Simulation summary

Task: estimate the HSE06@PBE result for the S_Se⁰ defect in Ge₃SSeTe [Cm] (supercell size: 24 atoms).
Answer: calculated largest gap near EF 0.609 eV and calculated energy gap between occupied and unoccupied states 0.609 eV

Task: estimate the HSE06 hybrid DFT result for the Cs_Rb defect (6-fold site) in RhRb₃H₆ [Fm3̄m] (1 out of 12).
Answer: calculated largest gap near EF 4.437 eV and calculated energy gap between occupied and unoccupied states 4.437 eV

Q: What does r2SCAN+rVV10 give for the As_N defect (site 5 of 6) in BaN₆ (barium azide) [P2₁/m] (1 out of 48)?
A: The calculated largest gap near EF is 3.134 eV and the calculated energy gap between occupied and unoccupied states is 3.134 eV.

Task: estimate the DFT (PBEsol) result for CdHgS2 [I-42d].
Answer: calculated largest gap near EF 0.207 eV and calculated energy gap between occupied and unoccupied states 0.207 eV

Task: estimate the HSE06 hybrid DFT result for ordered KPbAs₀.₅Sb₀.₅ [P3m1].
Answer: calculated largest gap near EF 0.597 eV and calculated energy gap between occupied and unoccupied states 0.597 eV

Task: estimate the HSE06 hybrid DFT result for ordered Mg₀.₂Cd₀.₄Hg₀.₄Te [F222].
Answer: calculated largest gap near EF 0.987 eV and calculated energy gap between occupied and unoccupied states 0.987 eV

Task: estimate the DFT-LDA result for a neutral H vacancy (site 1 of 4) in ZnN2H4Te [P21] (32-atom cell) (remark: doubtful).
Answer: calculated largest gap near EF 1.167 eV

Q: What does HSE12 give for Mg₂TiO₄ (magnesium orthotitanate) [P4₁22]?
A: The calculated largest gap near EF is 5.814 eV and the calculated energy gap between occupied and unoccupied states is 5.814 eV.

Q: What does r2SCAN0 give for P₂S₅ (phosphorus pentasulfide) [C2/c]?
A: The calculated largest gap near EF is 3.408 eV and the calculated energy gap between occupied and unoccupied states is 3.408 eV.

Task: estimate the HSE06 hybrid DFT result for Sb substituting for S in ScInS2 [P63/mmc] (1 in 16) (remark: doubtful: the cells may differ in a second way, such as a distortion that only some of them made, so their differences needn't come from the stated change).
Answer: calculated largest gap near EF 0.646 eV and calculated energy gap between occupied and unoccupied states 0.000 eV

Task: estimate the HSE06 hybrid DFT result for the As_S defect in ordered CuGa₀.₅Al₀.₅S₂ [I4̄2m] (1 out of 16).
Answer: calculated largest gap near EF 1.457 eV and calculated energy gap between occupied and unoccupied states 0.000 eV

Task: estimate the HSE06 hybrid DFT result for the Hg_Cd defect (site 4 of 4) in ordered Mg₀.₂Cd₀.₈S₀.₆Se₀.₄ [Cm] (1 out of 16).
Answer: calculated largest gap near EF 2.004 eV and calculated energy gap between occupied and unoccupied states 2.004 eV

Q: What does AK13 give for AlIn₂VO₆ [R3] (remark: doubtful)?
A: The calculated largest gap near EF is 1.683 eV.

Task: estimate the HSE06 hybrid DFT result for the Ba_Sr defect in Pb₃SrTe₄ [Cmmm] (1 out of 4).
Answer: calculated largest gap near EF 1.472 eV and calculated energy gap between occupied and unoccupied states 1.472 eV

Task: estimate the r2SCAN+D3(BJ) result for the v_Mg⁰ defect (site 2 of 2) in ordered Mg₀.₄Zn₀.₆S₀.₂Se₀.₈ [R3m] (supercell size: 40 atoms) (remark: doubtful: the moment doesn't fit the electron count, so bands are partly filled on this k-mesh).
Answer: calculated largest gap near EF 1.830 eV and calculated energy gap between occupied and unoccupied states 0.000 eV

Task: estimate the r2SCAN meta-GGA result for the Al_Ga⁰ defect (site 1 of 5) in ordered In₀.₁₂₅Ga₀.₆₂₅Al₀.₂₅P [Pm] (supercell size: 32 atoms).
Answer: calculated largest gap near EF 1.780 eV and calculated energy gap between occupied and unoccupied states 1.780 eV

Task: estimate the HSEsol result for the In_V defect in monoclinic lanthanum vanadate (x_In = 25%).
Answer: calculated largest gap near EF 2.483 eV, calculated energy gap between occupied and unoccupied states 2.483 eV, net spin magnetic moment per cell 2 μB and largest local spin magnetic moment μ_spin 0.809 μB
Measurements on undoped LaVO4 (monoclinic monazite, P21/c) find a band gap of 3.4 eV (powder, 300 K, diffuse reflectance).

Q: What does HSE06 hybrid DFT give for the Nᵢ⁰ defect in AlGa₂BN₄ [P4̄2m] (supercell size: 32 atoms)?
A: The calculated largest gap near EF is 2.675 eV, the calculated energy gap between occupied and unoccupied states is 2.675 eV, the net spin magnetic moment per cell is 1 μB and the largest local spin magnetic moment μ_spin is 0.418 μB.

Task: estimate the GW (G0W0 from r2SCAN) result for the In_Tl defect in TlLiSe₂ [I4̄2d] (1 out of 8).
Answer: calculated largest gap near EF 1.871 eV and calculated energy gap between occupied and unoccupied states 1.871 eV

Task: estimate the HSE06 hybrid DFT result for the v_Hf⁰ defect in HfLi₂TeO₆ [R3] (supercell size: 70 atoms).
Answer: calculated largest gap near EF 2.480 eV, calculated energy gap between occupied and unoccupied states 0.359 eV, net spin magnetic moment per cell 4 μB and largest local spin magnetic moment μ_spin 0.781 μB
Experiment gives undoped HfLi2TeO6 (R3) a band gap of 3.98 eV (powder).

Task: estimate the WC result for rocksalt barium oxide.
Answer: calculated largest gap near EF 1.923 eV and calculated energy gap between occupied and unoccupied states 1.923 eV
Experimentally, it has a band gap of 4.2 eV (single crystal).

Task: estimate the HSE06 hybrid DFT result for a neutral He interstitial in AlSb [P42/mnm] (32-atom cell).
Answer: calculated largest gap near EF 1.294 eV and calculated energy gap between occupied and unoccupied states 1.294 eV
In the lab, undoped AlSb (F-43m) shows a band gap of 1.68 eV (27 K).

Q: What does rMS-RPBEl give for the Al_Si defect in BaSi₂TeO₈ [C2/m] (1 out of 6) (remark: doubtful)?
A: The calculated largest gap near EF is 2.480 eV.

Task: estimate the HSE12s result for the Cr_V defect in scheelite-type scandium vanadate (1 out of 4) (remark: doubtful).
Answer: calculated largest gap near EF 3.046 eV
In the lab, undoped ScVO4 (I41/amd) shows an optical gap of 3.49 eV (77 K, lowest band of the luminescence excitation spectrum).

Task: estimate the r2SCAN meta-GGA result for rock-salt MgSe [Fm-3m].
Answer: calculated largest gap near EF 2.475 eV and calculated energy gap between occupied and unoccupied states 2.475 eV
In the lab, MgSe (zinc blende, F-43m) shows a band gap of 4.05 eV (300 K).

Q: What does HSE06 hybrid DFT give for the As_Sb defect (site 2 of 2) in ordered In₀.₇₅Ga₀.₂₅P₀.₅Sb₀.₅ [P1] (1 out of 8)?
A: The calculated largest gap near EF is 0.234 eV and the calculated energy gap between occupied and unoccupied states is 0.234 eV.

Q: What does r2SCAN meta-GGA give for the Ta_Ti defect (site 2 of 3) in ordered Hf₀.₂₅Ti₀.₇₅O₂ [Cm] (1 out of 9)?
A: The calculated largest gap near EF is 2.882 eV and the calculated energy gap between occupied and unoccupied states is 0.000 eV.

Q: What does ωB97X give for the v_Te⁰ defect (site 4 of 5) in ordered Cd₀.₂Hg₀.₆Zn₀.₂Te [Cm] (supercell size: 30 atoms)?
A: The calculated largest gap near EF is 4.557 eV and the calculated energy gap between occupied and unoccupied states is 4.557 eV.

Task: estimate the HSE06 hybrid DFT result for the Y_Sc defect (site 1 of 2) in Sc₂MgGeO₆ [R3] (1 out of 14).
Answer: calculated largest gap near EF 6.244 eV and calculated energy gap between occupied and unoccupied states 6.244 eV

Task: estimate the HSE06 hybrid DFT result for α-PbO2-type titanium dioxide.
Answer: calculated largest gap near EF 4.195 eV and calculated energy gap between occupied and unoccupied states 4.195 eV
In experiments on TiO2 (Pbcn), the band gap is 3.18 eV (powder, nanostructure, valence-loss EELS and UV-VIS diffuse reflectance).

Task: estimate the HSE06 hybrid DFT result for PbSr₄Se₅ [I4/m].
Answer: calculated largest gap near EF 2.751 eV and calculated energy gap between occupied and unoccupied states 2.751 eV

Q: What does HSE06 hybrid DFT give for the Hg_Al defect (site 2 of 3) in Al₅GaP₆ [R3] (1 out of 20) (remark: doubtful: the cell isn't fully relaxed)?
A: The calculated largest gap near EF is 2.307 eV and the calculated energy gap between occupied and unoccupied states is 0.000 eV.